1. HfWZrC3 (space group P-3m1), at 15 GPa: GGA-PBE average volume per atom 11.4 Å³/atom
2. PdTiZr2Si4 (space group Pm, No. 6), under biaxial strain of +2.4% in the (010) plane: r²SCAN average volume per atom 17.3 Å³/atom
3. Li3SeS2 (space group P4/mmm), at 15 GPa: GGA-PBEsol average volume per atom 12.8 Å³/atom
4. rhombohedral SbI3 (space group R-3, No. 148), pressure: 8 GPa: PBE+D3(BJ) average volume per atom 31.3 Å³/atom; vs observed: SbI3 (R-3) at ambient pressure: volume = 42.20 Å³/atom (diffraction)
5. AgCuGa (space group I4mm): PET-OMAD-S (machine-learned potential) average volume per atom 14.4 Å³/atom
6. NiCoGeSi (space group Pm, No. 6): GGA-PBEsol average volume per atom 12.3 Å³/atom
7. MgPb2S2Se (space group P3m1, No. 156): PET-OMAD-S (machine-learned potential) average volume per atom 23.8 Å³/atom
8. BeSiN2 (space group P-6m2, No. 187): GGA-PBE average volume per atom 9.7 Å³/atom; vs observed: BeSiN2 (Pna21): volume = 8.36 Å³/atom (diffraction)
9. V3CN2 (space group R32, No. 155): MACE-MPA-0 (machine-learned potential) average volume per atom 9.1 Å³/atom
10. rock-salt TiN (space group Fm-3m), +3% biaxial strain in the (001) plane: optB86b-vdW average volume per atom 9.9 Å³/atom; vs observed: unstrained TiN (Fm-3m): volume = 9.49 Å³/atom (diffraction)
11. VNaKF6 (space group F-43m, No. 216): PBE+U average volume per atom 16.3 Å³/atom
12. PdCoFe (space group I4mm, No. 107): MACE-MPA-0 (machine-learned potential) (remark: doubtful: it relaxed to a cell whose proportions differ from the given one's by over 8%) average volume per atom 13.0 Å³/atom
13. BiSbSe3 (space group R3m, No. 160), pressure: 8 GPa: MACE-MPA-0 (machine-learned potential) average volume per atom 24.1 Å³/atom
14. GeSSe (space group P3m1, No. 156), +0.5% uniaxial strain parallel to [1-100]: LDA average volume per atom 20.0 Å³/atom
15. Al2Ni (space group P-3m1, No. 164): r²SCAN average volume per atom 13.5 Å³/atom
16. AlB3N4 (space group Imm2, No. 44): GFN1-xTB (tight binding) (remark: doubtful: it relaxed to a cell whose proportions differ from the given one's by over 8%) average volume per atom 11.5 Å³/atom
17. A15 V3Ga (space group Pm-3n), +2.25% uniaxial strain along [001]: PET-OMat-S (machine-learned potential) average volume per atom 13.7 Å³/atom
18. Cd2Li2NAs (space group R3m, No. 160), pressure: 15 GPa: PET-OMat-S (machine-learned potential) average volume per atom 14.3 Å³/atom
19. Ni2FeO4 (space group Fd-3m, No. 227), under biaxial strain of +1.5% in the (001) plane: MACE-MPA-0 (machine-learned potential) average volume per atom 10.6 Å³/atom
20. HfTe2 (space group P-3m1, No. 164): vdW-DF2 average volume per atom 35.2 Å³/atom
21. Bi4Au (space group Ccce, No. 68): GGA-PBE average volume per atom 30.7 Å³/atom
22. In2Ga3PAs4 (space group R3m, No. 160): PBE+D3(BJ) (remark: doubtful: the cell isn't fully relaxed) average volume per atom 24.8 Å³/atom
23. CrSi2-type TaGe2: GGA-PBEsol average volume per atom 15.8 Å³/atom; vs observed: volume = 15.79 Å³/atom (diffraction)
24. ReMo3S8 (space group P-6m2, No. 187), under biaxial strain of -3.6% in the (0001) plane: PBE+D3(BJ) average volume per atom 16.2 Å³/atom
25. Ti4C3N (space group Pm-3m, No. 221): SevenNet-0 (machine-learned potential) average volume per atom 10.0 Å³/atom
26. HgBa2Ca2Mn3O8 (space group P4/mmm): SevenNet-0 (machine-learned potential) average volume per atom 17.1 Å³/atom
27. ordered SbCl0.5Br2.5 (space group Amm2, No. 38): PBE+D3(BJ) average volume per atom 34.2 Å³/atom
28. SnWNiBaO6 (space group F-43m, No. 216): SevenNet-l3i5 (machine-learned potential) average volume per atom 13.3 Å³/atom
29. MnLiPO4 (space group R-3, No. 148): GGA-PBE (remark: not the ground state) average volume per atom 12.2 Å³/atom; vs observed: MnLiPO4 (Pnma): volume = 10.81 Å³/atom (diffraction)
30. gamma-CuTi-type AgTi: PET-OMat-S (machine-learned potential) average volume per atom 17.5 Å³/atom; vs observed: AgTi (P4/mmm): volume = 17.17 Å³/atom (diffraction)
31. BiSbSeTe2 (space group Cm, No. 8): PBE+D3(BJ) average volume per atom 30.9 Å³/atom
32. MgZnO2 (space group Ima2), +2.25% uniaxial strain along [010]: rigid-ion Morse (force field) average volume per atom 11.9 Å³/atom